Computed values

Sc<sub>6</sub>GeTe<sub>5</sub>(10-1) surface (C2/m) was studied in DFT-r2SCAN, where its work function φ equals 3.44 eV.
Within DFT-HSE06, Mg<sub>4</sub>Cd<sub>4</sub>O(O<sub>2</sub>)F<sub>12</sub> (R3m) is found to have a computed bandgap of 3.73 eV.
Within DFT-r2SCAN, SrMgBe<sub>4</sub>As<sub>4</sub> (P-3m1) is found to have a bulk modulus B of 76 GPa.
Within DFT-r2SCAN, TlTiTe<sub>2</sub> (P6<sub>3</sub>/mmc) (remark: the magnetic order is undecided) is found to have a maximum local magnetic moment of 0.95 μ_B, a magnetization of 0.10 T, an absolute value of the spin polarization at E<sub>F</sub> of 99 % and a lowest energy among non-FM spin configurations, referenced to FM of 5 meV per magnetic atom.
Within r²SCANh, MoSb<sub>2</sub>O<sub>8</sub> (P2<sub>1</sub>) is found to have a computed minimum direct energy gap of 2.66 eV, a volumetric mass density of 6.00 g/cm^3 and a formation energy ΔE<sub>cp</sub> relative to the most competing phases of 42 meV per atom.
La<sub>3</sub>YTe<sub>6</sub> (R3) was studied in r²SCAN+rVV10, where its bulk modulus B equals 44 GPa.
Within DFT-r2SCAN, Rh<sub>4</sub>Pd<sub>2</sub>Pt(0001) surface (R-3m) is found to have a surface energy γ of 1.43 J/m².
Within r²SCAN+rVV10, with faces that a learned potential relaxed and DFT didn't, MgSb6 (C2/m) is found to have an energy of formation of a 5 nm nanocrystal based on surface slabs optimised with an ML potential instead of DFT of 0.156 eV atom⁻¹.
Within r²SCAN+rVV10, BaMn<sub>2</sub>Bi<sub>2</sub> (I4/mmm) is found to have a maximum local magnetic moment of 4.25 μ_B, a magnetization of 0.00 T and a lowest energy among non-FM spin configurations, referenced to FM of -260 meV per magnetic atom. In experiments on it, the ordered moment is 3.83 μB (ThCr2Si2-type, single crystal, for Mn, 4 K, single-crystal neutron diffraction).
Within r²SCAN+rVV10, Sr<sub>3</sub>MgCdSb<sub>2</sub>Te<sub>2</sub>(01-12) surface (P3m1) is found to have a surface energy γ of 0.58 J/m².
Hf<sub>3</sub>Ir<sub>2</sub>CuInSb<sub>2</sub>(130) surface (Imm2) was studied in DFT-r2SCAN, where its surface energy γ equals 1.92 J/m².
zinc blende gallium(III) phosphide was studied in DFT-r2SCAN, where its E<sub>f</sub> equals -0.52 eV atom⁻¹. In the lab, GaP (F-43m) shows a formation enthalpy of -102.5 kJ/mol (cubic, 298 K).